Calculated properties

With PET-OMat-S (machine-learned potential), we obtain for cubic NiNa2F6 in Fm-3m a longitudinal speed of sound in a polycrystal of 3.775 km/s, a transverse speed of sound in a polycrystal of 1.973 km/s and an elastic Debye temperature of 283.5 K. Calculations on a 2D sheet of GeGa2Te4 (on the lattice of GeSb2Te4) with DFT-PBEsol yield a work function of 5.16 eV. With HSE06@PBE, we obtain for trigonal AlIn2N3 in P-3m1 (+2.4% uniaxial strain along [11-20], other dimensions held) a calculated band gap of 1.70 eV. With MACE-MPA-0 (machine-learned potential), we obtain for scheelite-type TcKO4 (at 12 GPa) (remark: without LO-TO splitting) a top optical phonon of 932 cm⁻¹. With DFT-r2SCAN, we obtain for α-Si3N4 in P31c (+1% biaxial strain in the (11-20) plane, other dimensions held) a hole mass (harmonic mean over directions) of 1.428 m_e. In experiments on unstrained Ag2S (α), the band gap is 1.0 eV (approximate). Calculations on orthorhombic Ag2S in Cmcm (-1.5% biaxial strain in the (001) plane) with DFT-PBE yield a calculated band gap of 1.14 eV. With MACE-MPA-0 (machine-learned potential), we obtain for GaB12C2 in R-3m (+2.4% uniaxial strain along [0001]) a volume of 7.9 Å³ per atom. Calculations on orthorhombic AlLiF4 in Cmmm with PBE+D4 yield a mean electron mass of 0.62 electron masses. Calculations on trigonal GaIn3TeSe3 in P3m1 with PET-OMat-S+D3(BJ) (machine-learned potential) yield a shear modulus (Hill average) of 14.58 GPa, a Young's modulus (Hill average) of 37.25 GPa, an elastic constant C11 of 61.04 GPa, an elastic constant C12 of 22.35 GPa, an elastic constant C13 of 14.24 GPa and an elastic constant C33 of 37.47 GPa. Calculations on a 2D sheet of SnSSe with DFT-PBEsol yield a mean distance to the nearest neighbour of 2.626 Å, a height between the outermost atoms of 3.063 Å, a lattice constant a of 3.724 Å and a mean distance from the Sn site to its 6 nearest neighbours of 2.641 Å. In experiments on unstrained BN (hexagonal, AA' stacking, P63/mmc), the highest zone-centre phonon is 1367 cm⁻¹ (infrared spectroscopy). With DFT-PBEsol, we obtain for w-BN in P63mc (+1.5% uniaxial strain along [0001]) (remark: without LO-TO splitting) a top optical phonon of 1105 cm⁻¹. Calculations on monoclinic AlAgPt2Mo12 in P2/m (-2% biaxial strain in the (010) plane) with SCAN yield a volume of 14.9 Å³ per atom. With DFT-PBEsol, we obtain for orthorhombic NbBiLi2O6 in Amm2 (remark: doubtful) a mean electron mass of 0.65 electron masses. Calculations on tetragonal Bi2OSeCl2 in P-4m2 with PBE0@PBE yield a calculated smallest direct gap of 2.859 eV. With DFT-PBE, we obtain for hexagonal NbHfN2 in P-6m2 an elastic Debye temperature of 564.9 K. Experimentally, unstrained CuInO2 (3-layer polytype, R-3m) has a = 3.29, c = 17.39 Å (powder). Calculations on delafossite CuInO2 in R-3m (-0.5% biaxial strain in the (10-10) plane) with DFT-PBEsol yield a lattice constant a of 3.319 Å, a lattice constant c of 17.22 Å, a density of 6.412 g/cm³, a mean distance to the nearest neighbour of 1.908 Å, a shortest distance from O to its first shell of neighbours of 1.818 Å and a longest distance from O to its first shell of neighbours of 1.818 Å. Calculations on orthorhombic MgGeN2 in Pna21 (+1% biaxial strain in the (100) plane) with PET-MAD-S 1.6 (machine-learned potential) yield an energy relative to the unstrained cell of 2.331 meV/atom and a mean in-plane stress, positive in tension of 3.092 GPa. With PBE+U, we obtain for trigonal W2FeKO8 in P-3m1 a largest spin moment on one atom of 4.370 μB. Calculations on hexagonal ordered CuS0.5Se0.5 in P-6m2 with MACE-MPA-0 (machine-learned potential) yield a lowest optical phonon at the zone centre (negative if imaginary) of 74.70 cm⁻¹. With DFT-PBEsol, we obtain for In2NAs in P-4m2 a bulk modulus of 84 GPa. With MACE-MPA-0 (machine-learned potential), we obtain for tetragonal Cu2MgO4 in I41/a an energy of formation of -1.25 eV per atom. Measurements on In2O3 (Ia-3) find an electron mass of 0.3 m_e (density-of-states). With BLYP+D3(BJ), we obtain for In2O3 in R-3 a mean electron mass of 0.14 electron masses. With DFT-PBEsol, we obtain for tetragonal Ti2ZnCaO6 in P4/mmm an energy of formation of -2.59 eV per atom. Calculations on tetragonal ordered Sn0.2Si0.8C in I-4m2 with PBEsol+D3 yield a hole mass (harmonic mean over directions) of 0.532 m_e. With DFT-r2SCAN, we obtain for monoclinic NbVAs2Cl2 in P2/m (+3% biaxial strain in the (010) plane, other dimensions held) a largest spin moment on one atom of 1.980 μB. In experiments on TiN (Fm-3m), a = 4.24 Å (fcc, bulk) and the density is 5.4 g/cm³ (face-centred cubic, 298 K). Calculations on rock-salt TiN with DFT-PBE yield a lattice constant a of 4.249 Å, a density of 5.357 g/cm³, a mean distance to the nearest neighbour of 2.125 Å, a shortest distance from N to its first shell of neighbours of 2.125 Å and a longest distance from N to its first shell of neighbours of 2.125 Å. When WO2 (P21/c) is measured, the density is 11.05 g/cm³. Calculations on rutile-type WO2 with DFT (LDA) yield a density of 11.02 g/cm³, a mean distance to the nearest neighbour of 1.958 Å, a lattice constant a of 4.936 Å, a lattice constant c of 2.669 Å and a mean distance from the W site to its 6 nearest neighbours of 2.008 Å. With DFT-PBE, we obtain for Ho2O2Te in P-3m1 (remark: doubtful) a density of states within about 0.2 eV of the Fermi level of 5.979 states/eV per atom and a spin polarisation near the Fermi level of -97.87 %. With DFT-r2SCAN, we obtain for a 2D sheet of TiZrSe2Te2 (+0.75% biaxial strain in its plane) (remark: doubtful) a work function of 5.02 eV. With DFT (LDA), we obtain for hexagonal Mo3NbS8 in P-6m2 a density of states within about 0.4 eV of the Fermi level of 0.190 states/eV per atom. With DFT-PBE, we obtain for orthorhombic NbAl2LaO7 in Cmcm an energy of formation of -2.92 eV per atom. With PET-OMat-S (machine-learned potential), we obtain for rhombohedral ordered PdGe0.25Si0.75 in R3 a volume of 15.0 Å³ per atom.